Q: What does r2SCAN meta-GGA give for CsAuC2 in P4/mmm (remark: without LO-TO splitting)?
A: The ω_max(Γ) is 2020 cm^-1.
In experiments on CsAuC2 (P4/mmm), the highest zone-centre phonon is 1993 cm⁻¹ (powder, Raman).

Task: estimate the SevenNet-l3i5 (machine-learned potential) result for AuSnAs in P3m1 (remark: without LO-TO splitting).
Answer: ω_max(Γ) 114 cm^-1

Q: What does DFT (PBEsol) give for half-Heusler ZrIrAs in F-43m (remark: without LO-TO splitting)?
A: The ω_max(Γ) is 221 cm^-1.

Task: estimate the DFT (PBEsol) result for LuScB2O6 in R-3 (+1% uniaxial strain along [0001]) (remark: without LO-TO splitting).
Answer: ω_max(Γ) 1228 cm^-1

Q: What does r2SCAN meta-GGA give for Ta3Ru in P4/mmm (remark: without LO-TO splitting)?
A: The ω_max(Γ) is 201 cm^-1.

Q: What does r2SCAN meta-GGA give for Nb3Ru in Fm-3m (remark: doubtful: differences from other cells or methods may come from unequal k-meshes, smearings or other settings; without LO-TO splitting)?
A: The ω_max(Γ) is 232 cm^-1.

Q: What does r2SCAN meta-GGA give for Ba2LaSbO6 in Fm-3m (on the lattice of Ba2YSbO6) (remark: without LO-TO splitting)?
A: The ω_max(Γ) is 845 cm^-1.

Task: estimate the DFT (PBEsol) result for CuGeSbTe in R3m (on the lattice of CuGeAsTe) (remark: without LO-TO splitting).
Answer: ω_max(Γ) 265 cm^-1

Q: What does MACE-MPA-0 (machine-learned potential) give for GaAl2B2As5 in R3m (remark: without LO-TO splitting)?
A: The ω_max(Γ) is 444 cm^-1.

Q: What does r2SCAN meta-GGA give for CdSnSe2 in P4/mmm (on the lattice of CdHgSe2) (remark: without LO-TO splitting)?
A: The ω_max(Γ) is 150 cm^-1.

Q: What does HSE06 hybrid DFT give for HfO2 in Pca21 (remark: without LO-TO splitting)?
A: The ω_max(Γ) is 745 cm^-1.
Experimentally, HfO2 (P21/c) has a highest zone-centre phonon of 773 cm⁻¹ (Raman scattering).

Task: estimate the DFT (PBEsol) result for Hf2PbSiO8 in Cmm2 (remark: without LO-TO splitting).
Answer: ω_max(Γ) 782 cm^-1

Task: estimate the SevenNet-0 (machine-learned potential) result for ZnZrPbO5 in P-1 (remark: without LO-TO splitting).
Answer: ω_max(Γ) 660 cm^-1

Q: What does HSE06 hybrid DFT give for NaFeO6Cl in P312 (remark: without LO-TO splitting)?
A: The ω_max(Γ) is 851 cm^-1.

Task: estimate the PET-OMAD-S (machine-learned potential) result for Hf2N2Te in P63/mmc (remark: without LO-TO splitting).
Answer: ω_max(Γ) 566 cm^-1

Q: What does r2SCAN meta-GGA give for K2TlVSe4 in I-42m (at 1 GPa) (remark: without LO-TO splitting)?
A: The ω_max(Γ) is 378 cm^-1.

Q: What does DFT (PBEsol) give for Y3InN in Pm-3m (remark: without LO-TO splitting)?
A: The ω_max(Γ) is 418 cm^-1.

Q: What does r2SCAN meta-GGA give for Al2InGa2As5 in Cm (+2.4% biaxial strain in the (010) plane, other dimensions held) (remark: without LO-TO splitting)?
A: The ω_max(Γ) is 341 cm^-1.

Task: estimate the DFT (PBEsol) result for Ga3AlPAs3 in Pmm2 (+1.5% biaxial strain in the (001) plane) (remark: without LO-TO splitting).
Answer: ω_max(Γ) 404 cm^-1

Q: What does DFT (PBEsol) give for Hf6N2O in P-31m (at 5 GPa) (remark: without LO-TO splitting)?
A: The ω_max(Γ) is 554 cm^-1.

Q: What does PET-OMat-S (machine-learned potential) give for ordered SrMg0.5Zn0.5 in R3m (remark: without LO-TO splitting)?
A: The ω_max(Γ) is 240 cm^-1.

Task: estimate the HSEsol+SOC result for TiPtPd2 in P4/mmm (remark: without LO-TO splitting).
Answer: ω_max(Γ) 226 cm^-1

Q: What does DFT (PBEsol) give for HfRh in Cmcm (remark: without LO-TO splitting)?
A: The ω_max(Γ) is 200 cm^-1.

Task: estimate the DFT (PBEsol) result for TiAuB in Cmcm (on the lattice of TiCuB) (remark: without LO-TO splitting).
Answer: ω_max(Γ) 970 cm^-1